| Formula | Symmetry | System | Method | Result | measured |
|---|---|---|---|---|---|
| HfZr3C4 | Pm-3m | +1% [111] uniaxial strain | r2SCAN | cell parameter a 4.702 Å; ρ 7.988 g/cc; mean nearest-neighbor separation 2.351 Å; distance from hafnium to the closest atom in its first coordination shell 2.351 Å; maximum distance from Hf to its first-shell neighbors 2.351 Å; mean transverse normal strain -0.200 % | - |
| In6Se7 | P21/m | - | PBE | cell parameter a 9.619 Å; unit-cell parameter b 4.143 Å; cell length c 18.07 Å; ρ 5.829 g/cc; mean nearest-neighbor separation 2.755 Å; β (conventional cell) 100.8 deg | a = 9.433 Å (on the paper's own axes) |
| RuCoAl2 | P4/mmm | - | r2SCAN | cell parameter a 2.917 Å; cell length c 5.803 Å; ρ 7.197 g/cc; mean nearest-neighbor separation 2.509 Å; distance from cobalt to the closest atom in its first coordination shell 2.497 Å; maximum distance from Co to its first-shell neighbors 2.497 Å | - |
| Al2PAs | R3m | +1.5% uniaxial strain along [0001] | PBE | cell parameter a 3.960 Å; cell length c 19.75 Å; ρ 2.969 g/cc; mean nearest-neighbor separation 2.421 Å; distance from aluminum to the closest atom in its first coordination shell 2.405 Å; maximum distance from Al to its first-shell neighbors 2.499 Å | - |
| VMoN2 | P-6m2 | +1% (0001) biaxial strain | PBEsol | cell parameter a 2.807 Å; cell length c 10.84 Å; ρ 7.850 g/cc; mean nearest-neighbor separation 2.095 Å; distance from nitrogen to the closest atom in its first coordination shell 2.057 Å; maximum distance from N to its first-shell neighbors 2.168 Å | - |
| CoIrNi2Si8 | R-3m | -2% [0001] uniaxial strain | PBEsol | cell parameter a 3.861 Å; cell length c 37.06 Å; ρ 6.174 g/cc; mean nearest-neighbor separation 2.304 Å; distance from nickel to the closest atom in its first coordination shell 2.294 Å; maximum distance from Ni to its first-shell neighbors 2.351 Å | - |
| Ge6Sn2Se7Te | Pm | +1.5% biaxial strain in the (001) plane | r2SCAN | cell parameter a 10.10 Å; unit-cell parameter b 4.089 Å; cell length c 10.67 Å; ρ 5.469 g/cc; mean nearest-neighbor separation 2.679 Å; distance from selenium to the closest atom in its first coordination shell 2.582 Å | - |
| GaVS4 | Cmcm | +0.8% (001) biaxial strain | PBEsol | cell parameter a 6.884 Å; unit-cell parameter b 10.09 Å; cell length c 7.071 Å; ρ 3.365 g/cc; mean nearest-neighbor separation 2.182 Å; distance from vanadium to the closest atom in its first coordination shell 2.072 Å | - |
| Au3In4Sn2 | P3m1 | - | r2SCAN | cell parameter a 4.653 Å; cell length c 11.63 Å; ρ 9.803 g/cc; mean nearest-neighbor separation 2.858 Å | - |
| Y2TaNbO8 | C2 | +1.2% uniaxial strain along [100] | PBEsol | cell parameter a 7.043 Å; unit-cell parameter b 10.88 Å; cell length c 5.064 Å; ρ 6.616 g/cc; mean nearest-neighbor separation 1.960 Å; distance from niobium to the closest atom in its first coordination shell 1.853 Å | - |
| Ta3NbO10 | Pm | - | PBE | cell parameter a 3.868 Å; unit-cell parameter b 3.886 Å; cell length c 13.15 Å; ρ 6.683 g/cc; mean nearest-neighbor separation 1.942 Å; β (conventional cell) 90.31 deg | - |
| WMoO6 | P4mm | external pressure of 3 GPa | PBE | cell parameter a 5.313 Å; cell length c 3.989 Å; ρ 5.541 g/cc; mean nearest-neighbor separation 1.819 Å; distance from oxygen to the closest atom in its first coordination shell 1.717 Å; maximum distance from O to its first-shell neighbors 1.905 Å | - |
| Ga3AlO6 | R3 | +1.6% (0001) biaxial strain | r2SCAN | cell parameter a 5.009 Å; cell length c 13.18 Å; ρ 5.774 g/cc; mean nearest-neighbor separation 1.920 Å; distance from gallium to the closest atom in its first coordination shell 1.933 Å; maximum distance from Ga to its first-shell neighbors 2.104 Å | - |
| CuPt-ordered InGaAs2 | R3m | +3% biaxial strain in the (0001) plane | PBEsol | cell parameter a 4.280 Å; cell length c 20.10 Å; ρ 5.224 g/cc; mean nearest-neighbor separation 2.526 Å; distance from arsenic to the closest atom in its first coordination shell 2.452 Å; maximum distance from As to its first-shell neighbors 2.641 Å | - |
| α-CsSnI3 | Pm-3m | - | r2SCAN | cell parameter a 6.243 Å; ρ 4.316 g/cc; mean nearest-neighbor separation 3.380 Å; distance from cesium to the closest atom in its first coordination shell 4.414 Å; maximum distance from Cs to its first-shell neighbors 4.414 Å | a = 6.219 Å (α, cubic perovskite, high-temperature phase, stable above 426 K) |
| InGaSeTe | Fmmm | - | PBEsol | cell parameter a 6.505 Å; unit-cell parameter b 11.32 Å; cell length c 11.57 Å; ρ 6.100 g/cc; mean nearest-neighbor separation 2.703 Å | - |
| In4AlBN6 | P3m1 | external pressure of 12 GPa | PBEsol | cell parameter a 3.263 Å; cell length c 15.92 Å; ρ 6.572 g/cc; mean nearest-neighbor separation 1.912 Å; distance from indium to the closest atom in its first coordination shell 2.067 Å; maximum distance from In to its first-shell neighbors 2.116 Å | - |
| W4Cr | R-3m | -2% (11-20) biaxial strain | PBE | cell parameter a 4.381 Å; cell length c 13.27 Å; ρ 17.47 g/cc; mean nearest-neighbor separation 2.640 Å; distance from chromium to the closest atom in its first coordination shell 2.638 Å; maximum distance from Cr to its first-shell neighbors 2.721 Å | - |
| A15 Mo3Pt | Pm-3n | +1% (111) biaxial strain | PBE | cell parameter a 5.020 Å; ρ 12.69 g/cc; mean nearest-neighbor separation 2.583 Å; distance from platinum to the closest atom in its first coordination shell 2.802 Å; maximum distance from Pt to its first-shell neighbors 2.811 Å; strain perpendicular to the (111) plane -1.394 % | unstrained Mo3Pt (A15, Pm-3n): a = 4.989 Å |
| W2Mo2S7Se | - | two-dimensional (2D) nanosheet | PBE | cell parameter a 3.201 Å; unit-cell parameter b 11.09 Å; mean nearest-neighbor separation 2.424 Å; vertical distance between the top and bottom atoms 3.342 Å; distance from molybdenum to the closest atom in its first coordination shell 2.411 Å; maximum distance from Mo to its first-shell neighbors 2.536 Å | - |
| InAl2Sb3 | P1 | +3% [001] uniaxial strain | r2SCAN | cell parameter a 4.421 Å; unit-cell parameter b 7.944 Å; cell length c 11.79 Å; ρ 4.659 g/cc; mean nearest-neighbor separation 2.706 Å; distance from antimony to the closest atom in its first coordination shell 2.649 Å | - |
| Sn4Se5S3 | Cm | +3% [001] uniaxial strain | PBE+D3(BJ) | cell parameter a 13.03 Å; unit-cell parameter b 7.532 Å; cell length c 6.128 Å; ρ 5.332 g/cc; mean nearest-neighbor separation 2.651 Å; distance from sulfur to the closest atom in its first coordination shell 2.602 Å | - |
| Sc3AlO6 | R3 | - | PBEsol | cell parameter a 5.185 Å; cell length c 13.78 Å; ρ 4.004 g/cc; mean nearest-neighbor separation 1.971 Å | - |
| Au3Ag2Sn | C2/m | - | r2SCAN | cell parameter a 8.997 Å; unit-cell parameter b 4.949 Å; cell length c 5.775 Å; ρ 13.84 g/cc; mean nearest-neighbor separation 2.864 Å; β (conventional cell) 120.3 deg | - |
| CaFeF4 | I4/mcm | +1.2% (001) biaxial strain | PBEsol | cell parameter a 5.399 Å; cell length c 10.55 Å; ρ 3.713 g/cc; mean nearest-neighbor separation 2.056 Å; distance from iron to the closest atom in its first coordination shell 1.998 Å; maximum distance from Fe to its first-shell neighbors 1.998 Å | - |
| Co4SiGe3 | R3 | - | PBEsol | cell parameter a 6.415 Å; cell length c 7.796 Å; ρ 8.638 g/cc; mean nearest-neighbor separation 2.331 Å; distance from cobalt to the closest atom in its first coordination shell 2.305 Å; maximum distance from Co to its first-shell neighbors 2.821 Å | - |
| TiSi6C7 | R3m | - | PBEsol | cell parameter a 3.104 Å; cell length c 53.84 Å; ρ 3.332 g/cc; mean nearest-neighbor separation 1.897 Å; distance from carbon to the closest atom in its first coordination shell 1.878 Å; maximum distance from C to its first-shell neighbors 2.056 Å | - |
| wolframite-type FeWO4 | - | non-spin-polarized | PBE | cell parameter a 4.430 Å; unit-cell parameter b 5.589 Å; cell length c 4.944 Å; ρ 8.238 g/cc; mean nearest-neighbor separation 1.911 Å | FeWO4 (P2/c): a = 4.742, b = 5.722, c = 4.971 Å (synchrotron powder XRD, on the paper's own axes); FeWO4 (ferberite, P2/c): density 7.51 g/cm³ |
| La2FeTiS6 | Fm-3m | - | PBEsol | cell parameter a 9.081 Å; ρ 5.090 g/cc; mean nearest-neighbor separation 2.417 Å | - |
| K2TaNbO6 | P4mm | +1% (001) biaxial strain | PBE | cell parameter a 4.052 Å; cell length c 8.132 Å; ρ 5.574 g/cc; mean nearest-neighbor separation 2.135 Å; distance from niobium to the closest atom in its first coordination shell 1.892 Å; maximum distance from Nb to its first-shell neighbors 2.170 Å | - |
| GeSn5 | P3m1 | -1.5% [0001] uniaxial strain | PBEsol | cell parameter a 4.539 Å; cell length c 10.94 Å; ρ 5.667 g/cc; mean nearest-neighbor separation 2.730 Å; distance from germanium to the closest atom in its first coordination shell 2.637 Å; maximum distance from Ge to its first-shell neighbors 2.729 Å | - |
| TiTaGe2 | Pmm2 | +1.2% (001) biaxial strain | PBEsol | cell parameter a 2.994 Å; unit-cell parameter b 4.261 Å; cell length c 5.085 Å; ρ 9.575 g/cc; mean nearest-neighbor separation 2.723 Å; distance from tantalum to the closest atom in its first coordination shell 2.741 Å | - |